Simulation summary

Within DFT-PBEsol, As1 In1 P1 Sb1 [Pmm2, orthorhombic] (on the lattice of InGaPAs) (remark: without LO-TO splitting) is found to have an ω_max(Γ) of 355 cm-1. In the lab, unstrained Ag2O (Pn-3m) shows a highest zone-centre phonon of 540 cm⁻¹ (powder, 300 K, far-infrared absorption). Within DFT-PBEsol, cubic Ag2O [Pn-3m] (+0.75% uniaxial strain along [110]) (remark: without LO-TO splitting) is found to have an ω_max(Γ) of 569 cm-1. Within PET-OMAD-S (machine-learned potential), In2 N7 Sc5 [Immm, orthorhombic] (remark: without LO-TO splitting) is found to have an ω_max(Γ) of 633 cm-1. A 2D form of S2 W1 (+1% biaxial strain in its plane) was studied in SevenNet-0 (machine-learned potential) (remark: without LO-TO splitting), where its ω_max(Γ) equals 400 cm-1. Within DFT (LDA), CdSiSe2 [P-6m2] (remark: without LO-TO splitting) is found to have an ω_max(Γ) of 337 cm-1. In the lab, Se1 Zn1 (F-43m) shows a highest zone-centre phonon of 205 cm⁻¹ (zinc blende, powder, 300 K, Raman scattering). Within DFT-PBE, Se1 Zn1 (remark: without LO-TO splitting) is found to have an ω_max(Γ) of 196 cm-1. A 2D form of Nb1 Se2 (+1% biaxial strain in its plane) was studied in DFT-r2SCAN (remark: without LO-TO splitting), where its ω_max(Γ) equals 287 cm-1. As measured, SnO2 (P42/mnm) has a highest zone-centre phonon of 776 cm⁻¹ (rutile, single crystal, B2g, Raman). cassiterite (SnO₂) was studied in DFT (LDA) (remark: without LO-TO splitting), where its ω_max(Γ) equals 755 cm-1.